First-principles data

rhombohedral ZnMg4Se5 in R3m, #160, P = 6 GPa by DFT-r2SCAN → mean atomic volume 23.2 Å^3/atom
Pt2AgZn in P4/mmm by DFT-r2SCAN → ρ_0λ along c 12.26 10⁻¹⁶ Ω m²
monoclinic PbSnS2 in Pm, #6 by rVV10 → E_form -0.64 eV per atom
tetragonal AlNaI4 in I-4, #82 by DFT (LDA) (remark: doubtful) → hole eff. mass (directional harmonic avg.) 0.897 m_0
triclinic Al4CdZn3As4O4 in P1, #1 by r²SCAN+rVV10 → hole eff. mass (directional harmonic avg.) 0.661 m_0, mixing energy relative to ZnAlAsO and CdAlAsO in the Pca21 structure -1.720 meV per atom
rhombohedral BiMgLi in R-3m, #166 by DFT-r2SCAN → calculated E_g (direct) 1.278 eV; vs experiment: BiMgLi (antifluorite type, F-43m): band gap 0.4 eV
tetragonal CuZr2H2 in I4/mmm, #139, at the lattice parameters of Zr2PdH2 by DFT (LDA) → calculated band gap 0.00 eV
orthorhombic Ga2In2N3Sb in Amm2, #38 by DFT-r2SCAN → min. optical phonon freq. at Γ (imag. as negative) 61.47 1/cm
monoclinic GaAlY4Si4 in C2/m, #12 by DFT (LDA) → E_form -0.80 eV per atom
cubic Cr7Ge in Pm-3, #200, -1% biaxial strain parallel to (001) by PET-OMat-S (machine-learned potential) → min. optical phonon freq. at Γ (imag. as negative) 150.4 1/cm
trigonal Hg5ZnS2Te4 in P3m1, #156 by MACE-MPA-0 (machine-learned potential) → shear modulus (VRH average) 15.21 GPa, VRH-averaged elastic modulus E 40.32 GPa, elastic stiffness coefficient c11 63.49 GPa, elastic stiffness coefficient c12 28.91 GPa, elastic stiffness coefficient c13 22.62 GPa, elastic stiffness coefficient c33 71.09 GPa
tetragonal Ba2SeH2 in I4/mmm, #139 by DFT (LDA) → calculated band gap 1.92 eV
cubic Sr6GeO8 in Fm-3m, #225 by DFT-r2SCAN → calculated E_g (direct) 2.250 eV
rhombohedral Al2Ga3As4Sb in R3m, #160 by DFT (LDA) → E_form -0.31 eV per atom
tetragonal Sc2CuLiTe4 in I-42m, #121 by DFT-HSE06 (remark: without LO-TO splitting) → highest optical phonon frequency at Γ 289 1/cm
tetragonal Pt2Mo2Ti3Hf in I4mm, #107 by PET-OMat-S (machine-learned potential) → min. optical phonon freq. at Γ (imag. as negative) 65.91 1/cm
tetragonal Zn2Ba2AsSbF2 in P4mm, #99 by DFT-PBEsol → mean atomic volume 22.0 Å^3/atom
VFeF6 in R-3, +1% biaxial strain in the (0001) plane by optB88-vdW → average DOS within approximately ±0.2 eV of the Fermi level 0.597 states/eV per atom, electron spin polarization in an energy window around E_F -100 %, largest atomic spin magnetic moment 3.852 Bohr magnetons
orthorhombic GeSi7 in Pmm2, #25 by GW (G0W0 from HSE06) → calculated band gap 1.29 eV
orthorhombic SiC in Pnnm, #58 by DFT-r2SCAN → bulk modulus B 210 GPa; vs experiment: SiC (3C, F-43m): bulk modulus 227 GPa (Raman)
B3 MgTe, -0.8% biaxial strain parallel to (001) by optB88-vdW → mean atomic volume 34.4 Å^3/atom; vs experiment: unstrained MgTe (P63mc): volume 33.00 Å³/atom (diffraction)
tetragonal InZnAu4La in I-4m2, #119 by SevenNet-l3i5 (machine-learned potential) → elastic stiffness coefficient c44 11.47 GPa, VRH Poisson's ratio 0.427, longitudinal sound velocity v_l (polycrystalline) 3.008 km/s, transverse wave speed c_T in a polycrystalline solid 1.075 km/s, Debye temperature Θ_D from the average sound velocity 132.5 K
tetragonal Fe2B, P = 4 GPa by v2-sregTM → net spin moment 1.36 μB per atom; vs experiment: Fe2B (I4/mcm) at ambient pressure: saturation moment per atom 1.27 μB (0 K, absolute saturation)
WZrC2 in R-3m by vdW-DF3-opt1 → average DOS within approximately ±0.2 eV of the Fermi level 0.290 states/eV per atom, mean Fermi speed 5.889 10⁵ m/s
tetragonal W3As4 in I4/mmm, #139 by DFT (LDA) → mean atomic volume 15.6 Å^3/atom
orthorhombic CuAgO2 in Pmmm, #47 by rMS-RPBEl → average DOS within approximately ±0.2 eV of the Fermi level 0.506 states/eV per atom, mean Fermi speed 3.085 10⁵ m/s
trigonal Mg6S5Se in P-3m1, #164 by DFT-r2SCAN → E_form -1.65 eV per atom
tetragonal Al2AgAsSe2 in I-4m2, #119 by BEEF-vdW → elastic stiffness coefficient c33 76.44 GPa, elastic stiffness coefficient c44 20.46 GPa, VRH Poisson's ratio 0.328, longitudinal sound velocity v_l (polycrystalline) 4.311 km/s, transverse wave speed c_T in a polycrystalline solid 2.183 km/s, Debye temperature Θ_D from the average sound velocity 248.5 K
BaCu2Ni in R3m, on the lattice of BaIr2Ni by DFT-PBEsol → average DOS within approximately ±0.2 eV of the Fermi level 0.581 states/eV per atom, mean Fermi speed 4.697 10⁵ m/s, orientationally averaged unscreened plasma frequency 4.466 eV, in-plane Drude plasma frequency 5.151 eV, c-axis Drude plasma frequency 2.601 eV, ⟨ρλ⟩ (orientational average) 14.00 10⁻¹⁶ Ω m²
orthorhombic MnCdTe2 in Pmm2, #25 by evGW@r²SCAN (remark: not the ground state) → calculated band gap 1.62 eV; vs experiment: MnCdTe2 (alloy, F-43m): band gap 2.2 eV (293 K, optical absorption edge)
tetragonal NiRhTi2 in P4/mmm, #123 by DFT-PBEsol → average DOS within approximately ±0.2 eV of the Fermi level 1.183 states/eV per atom, mean Fermi speed 2.732 10⁵ m/s, shear modulus (VRH average) 50.03 GPa, VRH-averaged elastic modulus E 138.2 GPa, elastic stiffness coefficient c11 250.6 GPa, elastic stiffness coefficient c12 157.7 GPa
BaInGeH in P3m1 by DFT-PBEsol → min. optical phonon freq. at Γ (imag. as negative) 93.69 1/cm